Simulation summary

| formula | space group | system | theory | remark | result | lab value |
|---|---|---|---|---|---|---|
| Ti₂CGa MAX phase | - | Pb_Ga, 12.5% Pb-doped | r2SCAN | - | a 3.087 Å; unit cell dimension c 13.44 Å; mean distance between the dopant and its 12 nearest neighbours 2.994 Å; relative change in volume per atom 1.603 % | - |
| CuBe₃ | C2/m | neutral V_Cu, 24-atom simulation cell | LDA | - | near-Fermi-level density of states (DOS, window half-width ≈ 0.4 eV) 0.178 states/eV per atom | - |
| rhombohedral double perovskite TaBiBa₂O₆ | - | Si_Bi, substitution level 1/4 | HSE06@PBE | - | calculated HOMO-LUMO gap 1.952 eV | - |
| ordered CrBr₀.₅Cl₂.₅ | - | nanosheet | PBEsol | - | E_form -1.14 eV per atom | - |
| wurtzite mercuric selenide (11-20) surface | - | 8.9 Å thick layer | PBE | - | IP 5.49 eV | HgSe (F-43m): ionisation energy 5.8 eV (photoelectric threshold) |
| ordered MoSe₁.₅Te₀.₅ | P3m1 | neutral V_Te, 24-atom simulation cell, with respect to the elemental phases | PBE+D3(BJ) | - | formation energy E_f 2.31 eV | - |
| SnSiO4 | C2221 | (110) surface, 15.8 Å film | PBE | - | CBM depth below vacuum 5.70 eV | - |
| ordered Ta₀.₅Nb₀.₅Ga₃ | C2/m | - | PET-OMAD-S (machine-learned potential) | - | E_form -0.29 eV per atom | - |
| WN₂ (tungsten dinitride) | P-6m2 | - | r2SCAN | - | bulk elastic modulus 376 GPa | - |
| Sr2HfZrO6 | I4/m | (100) surface, 5.7 Å film | SevenNet-0 (machine-learned potential) | - | surface formation energy 0.90 J m-2 | - |
| BiSbSeTe₂ | P1 | neutral V_Bi (next to 2 Se and 4 Te), 30-atom simulation cell, with respect to the elemental phases | r2SCAN+D3(BJ) | doubtful: it includes the strain energy of another functional's geometry | formation energy E_f 2.03 eV | - |
| ordered CdSe₀.₅Te₀.₁₂₅S₀.₃₇₅ | R3m | - | Stillinger-Weber (force field) | - | shear modulus (VRH average) 32.43 GPa; aggregate Young's modulus Y (VRH) 81.22 GPa; stiffness matrix element C11 100.6 GPa; stiffness matrix element C12 33.48 GPa; stiffness matrix element C13 29.99 GPa; stiffness matrix element C33 104.0 GPa | - |
| WS₂ (tungsten disulphide) | P6₃/mmc | - | PBE+D3(BJ) | - | E_form -0.95 eV per atom | formation enthalpy -62 kcal/mol (298 K) |
| CaCu5-type lanthanum pentanickel | - | - | PBE | - | near-Fermi-level density of states (DOS, window half-width ≈ 0.4 eV) 1.111 states/eV per atom; spin polarization near E_F -33.07 %; largest atomic spin magnetic moment 0.344 Bohr magnetons | - |
| Lu (lutecium) | P6₃/mmc | (0001) surface, 8.2 Å thick layer | MS2 | - | near-Fermi-level density of states (DOS, window half-width ≈ 0.2 eV) 2.215 states/eV per atom | - |
| δ-gallium(II) selenide | - | nanosheet, layer number N = 1 | PBE+D4 | - | average electron effective mass 0.16 m_e | - |
| In5GaAl2P6Sb2 | Fmm2 | - | r2SCAN | doubtful | hole eff. mass (directional harmonic avg.) 0.303 m_e | - |
| TiNbO₄ | P4/mmm | - | PBEsol | doubtful | near-Fermi-level density of states (DOS, window half-width ≈ 0.4 eV) 0.570 states/eV per atom; spin polarization near E_F 76.93 % | - |
| ordered Al₀.₂₅In₀.₇₅P₀.₂₅As₀.₇₅ | Pm | - | PBE | - | mean interatomic distance between indium and its 4 nearest neighbouring atoms 2.644 Å; mean interatomic distance between aluminum and its 4 nearest neighbouring atoms 2.483 Å | - |
| alpha-SnSe | Pnma | sheet, 1 layer | LDA | - | IP 4.57 eV | SnSe (orthorhombic (GeS-type, Pnma)): ionisation energy 4.92 eV ((100) face, XPS secondary cut-off) |
| SnSb₂Te₄ | R-3m | nanosheet, layer number N = 1 | LDA | - | CBM depth below vacuum 4.51 eV | - |
| CoAl2O4 | Fd-3m | neutral Co vacancy, 56-atom cell, from the pure elements | PBEsol | - | formation energy E_f 1.29 eV | - |
| Si₄GeC₃ | P-43m | P_Si, 25% P-doped | PBEsol | - | near-Fermi-level density of states (DOS, window half-width ≈ 0.4 eV) 0.147 states/eV per atom | - |
| Zn₂Cd₃MgS₆ | C2 | - | PBEsol | - | cell volume per atom 22.4 A^3/atom | - |
| GeSiC2 | R3m | neutral Cu interstitial, 28-atom cell | revTPSS | - | calculated HOMO-LUMO gap 0.000 eV | - |
| GaCuBr₄ | C2/m | - | PBE+D3(BJ) | - | mean interatomic distance between bromine and its 3 nearest neighbouring atoms 2.614 Å | - |
| ordered Sn₀.₅Ge₀.₅O₂ (100) surface | P-42₁m | 9.2 Å thick layer | PBE+D3(BJ) | doubtful: it includes the strain energy of another functional's geometry | surface formation energy 1.30 J m-2 | - |
| RuO2 | P42/mnm | neutral O vacancy, 24-atom cell | AM05 | - | near-Fermi-level density of states (DOS, window half-width ≈ 0.4 eV) 0.693 states/eV per atom | - |
| ordered Mg₀.₇₅Zn₀.₂₅O | R-3m | - | PBE | - | a 3.025 Å; unit cell dimension c 29.57 Å; ρ_calc 4.301 g/cm³; average nearest-neighbor distance ⟨d_NN⟩ 2.129 Å; shortest interatomic distance 2.117 Å | - |
| NbTiSi₄ | Amm2 | - | PET-MAD-S 1.6 (machine-learned potential) | - | E_form -0.51 eV per atom | - |
| ZnBe₃O₄ (010) surface | Amm2 | 17.0 Å thick layer | HSE06@PBE | - | IP 7.91 eV | - |
| SnGeCSi₉ | Cm | - | r2SCAN | - | near-Fermi-level density of states (DOS, window half-width ≈ 0.4 eV) 0.088 states/eV per atom | - |